Calculated properties

1. Zr₂TiC₃ [P3̄m1]: PBEsol calculated energy gap 0.00 eV
2. chromium(II,III) fluoride (Cr₂F₅) [C2/c]: HSE06 calculated energy gap 2.57 eV
3. cristobalite-like germanium diselenide [I4̄2d]: DD-RSH-CAM with spin-orbit coupling calculated energy gap 2.69 eV [measured: GeSe2 (amorphous): optical gap 2.2 eV (optical absorption)]
4. Tb(SeO₃)Cl [Pnma]: HSE06 (remark: 4f levels left out) calculated energy gap 6.16 eV
5. rocksalt magnesium selenide [Fm3̄m]: HSE06 calculated energy gap 2.68 eV [measured: MgSe (zincblende, F-43m): band gap 4.0 eV]
6. CdZn4O5 [Cmc21]: HSE06 calculated energy gap 2.10 eV
7. La3Al5O12 [Ia-3d]: HSE06 calculated energy gap 5.24 eV
8. ErTiSb [I4/mmm]: r2SCAN (remark: 4f levels left out) calculated energy gap 0.00 eV
9. SrAlSiH [P3m1]: HSE06 calculated energy gap 1.12 eV [measured: optical gap 0.63 eV (at an unstated temperature, by optical absorption)]
10. 2-manganese tetraphosphide: HSE06 calculated energy gap 1.54 eV [measured: MnP4 (monoclinic 8-layer (8L), C2/c): band gap 0.28 eV (single crystal, thermal gap, twice the resistivity activation energy, resistivity vs temperature)]
11. Ag2CdSiS4 [Pc]: HSE06 calculated energy gap 2.56 eV [measured: Ag2CdSiS4 (Pmn21): band gap 2.56 eV (powder, diffuse reflectance)]
12. ZrAl₂Ge [P4/mmm]: r2SCAN calculated energy gap 0.00 eV